DFT results

Compound  Space group  Case  Method  Remark  Calculated band gap Eg [eV]  measured
wurtzite InN  -  biaxially strained by -1.2% in the (0001) plane  PBE0  -  1.42  unstrained InN (P63mc): band gap = 0.7 eV (300 K, direct)
zincblende GaAs  F-43m  under uniaxial strain of -1% in the [110] direction  GW (G0W0 from PBEsol)  -  1.29  unstrained GaAs (F-43m): band gap = 1.4 eV (300 K)
rock-salt ZnO  Fm-3m  -  LDA  -  1.13  ZnO (P63mc): band gap = 3.2 eV (bulk)
cristobalite-type BPO4  I-4  -  rVV10  -  6.98  -
antifluorite Na2Se  -  under uniaxial strain of +3% in the [001] direction  HSE06+D3(BJ)  -  2.95  -
vacancy-ordered double perovskite SnRb2Cl6  -  -  HSE06@PBE  -  3.87  optical gap = 4.42 eV (powder, diffuse reflectance)
YLiS2  R-3m  -  GW (G0W0 from PBE)  -  3.08  -
MgCuAs  P4/nmm  using the NaMgAs cell parameters  LDA  -  0.00  -
defect chalcopyrite Al2HgSe4  I-4  -  HSE06@PBE  -  2.40  -
RbH  Fm-3m  using the CsH cell parameters  PBEsol  -  2.77  unstrained RbH (Fm-3m): band gap = 4.91 eV (powder, optical transmission)
Mg2BaP2  P-3m1  -  HSE06@PBE  -  1.82  -
wurtzite GaN  P63mc  -  revPBE+D3(BJ)  -  1.97  band gap = 3.4 eV (hexagonal)
AgCs2SbCl6 double perovskite  -  under 6 GPa pressure  LDA  -  0.84  -
half-Heusler ZnLiAs  -  -  GW (G0W0 from PBE)  -  1.43  band gap = 1.51 eV
alpha-AlF3  R-3c  +3% biaxial (0001) strain at constant perpendicular cell length  GLLB-SC  -  13.26  unstrained AlF3 (R-3c): band gap = 11.0 eV (approximate value)
zincblende CdTe  F-43m  biaxially strained by +2.25% in the (111) plane  HSE06  -  1.20  unstrained CdTe (F-43m): band gap = 1.45 eV (298 K)
GaSrGeH  P3m1  -  PBE  -  0.39  -
SrIr2  Fd-3m  -  r2SCAN+SOC  -  0.00  band gap = 0 eV (a metal, no gap)
B1 SrTe  -  -  HSE06@PBE  -  2.39  smallest direct gap = 3.6 eV (optical spectroscopy)
Co2LaB2  I4/mmm  under uniaxial strain of +2% in the [001] direction  r²SCAN  -  0.00  unstrained Co2LaB2 (I4/mmm): band gap = 0 eV (metallic, no gap)
IrCu  P-3m1  using the RuIr cell parameters  PBEsol  -  0.00  -
Al3Ta  I4/mmm  using the HfAl3 cell parameters  PBE  -  0.00  unstrained Al3Ta (I4/mmm): band gap = 0 eV (metallic, no gap)
cubic BAs  F-43m  +2.4% biaxial strain in the (111) plane, other dimensions held  HSE06  -  1.82  unstrained BAs (cubic (zinc blende), F-43m): band gap = 1.82 eV (single crystal, 300 K, UV-visible absorption)
antiperovskite InSc3B  Pm-3m  -  LDA  -  0.00  -
MoTiGe  R3m  -  RPBE  -  0.00  -
BeK4P2  R-3m  -  PBE0@PBE  -  2.56  -
cubic BaF2  -  under uniaxial strain of +2.4% in the [001] direction  B3LYP  -  9.02  unstrained BaF2 (Fm-3m): band gap = 10.5 eV
Si2GeSn  P-4m2  -  LDA  doubtful: the gap is so narrow that the bands may be crossed or inverted  0.14  -
wurtzite AlN  -  biaxially strained by +2% in the (0001) plane  HSE06@PBE  -  5.11  unstrained AlN (wurtzite, P63mc): band gap = 6.2 eV (300 K, direct)
Sc2C  P-3m1  -  r2SCAN+rVV10  -  0.00  -
AlB2-type VB2  P6/mmm  -  PBEsol  -  0.00  band gap = 0 eV (a metal, no gap)
Ge5Sn  I-4m2  -  r²SCAN  -  0.00  -